Calculated properties

## Li3Y2ScS3Te3 in P31m
AM05 results
remark: doubtful: it includes the strain energy of another functional's geometry
energy of mixing from LiYSTe and LiScSTe in the P3m1 structure: 4.851 meV/atom

## WOI4 in P-1
HISS+SOC results
remark: doubtful: so small a gap may close between the k-points
computed band gap: 0.08 eV

## tetragonal indium monoxide (InO) in I4/mmm, No. 139
HSE06 hybrid DFT results
remark: doubtful: it includes the strain energy of another functional's geometry
formation energy: -1.41 eV/atom

## MgNb2Rh3 in P4/mmm
mBEEF results
computed band gap: 0.00 eV

## tetragonal CsK$_2$AgO$_2$ in I4/mmm, No. 139
r2SCAN+D3(BJ) results
formation energy: -1.11 eV/atom

## monoclinic ordered Sr$_{0.5}$Ca$_{0.5}$I$_2$ in P2/m, No. 10, -2% biaxial strain in the (100) plane
r2SCAN+D3(BJ) results
lowest optical phonon at the zone centre (negative if imaginary): 39.61 cm⁻¹

## Au2SnSb in R-3m
HSE12s results
remark: without LO-TO splitting
highest zone-center phonon: 115 cm-1

## Zn4SSeTe2 in P3m1
DFT (PBEsol) results
remark: without LO-TO splitting
highest zone-center phonon: 303 cm-1

## monoclinic ordered InSbTe$_{2.5}$Se$_{0.5}$ in Pm, No. 6
BEEF-vdW results
remark: doubtful: the reference from which the result counts may be unsound
energy of mixing from InSbTe3 and InSbSe3 in the R3m structure: 2.693 meV/atom

## orthorhombic ordered GaP$_{0.2}$As$_{0.2}$Sb$_{0.6}$ in Imm2, No. 44
DFT (PBEsol) results
formation energy: -0.17 eV/atom

## trigonal MgLaPt$_2$Zn$_2$ in P-3m1, No. 164
r2SCAN meta-GGA results
lowest optical phonon at the zone centre (negative if imaginary): 61.36 cm⁻¹

## SrPt2ZnAl in I-4m2
rev-vdW-DF2 results
formation energy: -0.83 eV/atom

## Cd2ZnS3 in P3m1
DFT (PBEsol) results
remark: without LO-TO splitting
highest zone-center phonon: 325 cm-1

## A15 Mo3Pt in Pm-3n
PET-OMAD-S (machine-learned potential) results
Poisson's ratio (Hill average): 0.338
longitudinal speed of sound in a polycrystal: 5.503 km/s
transverse speed of sound in a polycrystal: 2.725 km/s
elastic Debye temperature: 367.6 K

## tetragonal Ti$_3$In in I4/mmm, No. 139, +2% uniaxial strain along [001], other dimensions held
r2SCAN meta-GGA results
lowest optical phonon at the zone centre (negative if imaginary): 125.6 cm⁻¹

## tetragonal PtMn in P4/mmm, No. 123, +2.25% biaxial strain in the (110) plane
PET-OMat-S (machine-learned potential) results
volume: 15.3 Å³/atom
expt.: unstrained PtMn (P4/mmm): volume = 13.79 Å³/atom (diffraction)

## trigonal ordered Cd$_{0.25}$Hg$_{0.25}$Zn$_{0.5}$Se in P3m1, No. 156, +6.75% shear strain between [11-20] and [1-100]
r2SCAN+D3(BJ)+SOC results
computed smallest direct gap: 0.454 eV

## TaIn3 in I4/mmm
r2SCAN meta-GGA results
formation energy: 0.17 eV/atom

## HfBe2 in P6/mmm
PET-OMat-S (machine-learned potential) results
lowest optical phonon at the zone centre (negative if imaginary): 352.1 cm⁻¹

## orthorhombic In$_3$BP$_4$ in Amm2, No. 38
DFT (PBEsol) results
elastic Debye temperature: 302.3 K

## ZrTiSi in P-62m
HSE06 hybrid DFT results
remark: doubtful: it includes the strain energy of another functional's geometry
formation energy: -0.89 eV/atom

## orthorhombic TiAl$_2$ in Cmmm, No. 65
HSE03 results
volume: 15.7 Å³/atom
expt.: volume = 16.09 Å³/atom (diffraction)

## tetragonal RhCu$_2$Al in I4/mmm, No. 139
HSE06 hybrid DFT results
remark: without LO-TO splitting
highest zone-center phonon: 279 cm-1

## rhombohedral FrLuSe$_2$ in R-3m, No. 166
HSE06 hybrid DFT results
computed band gap: 2.69 eV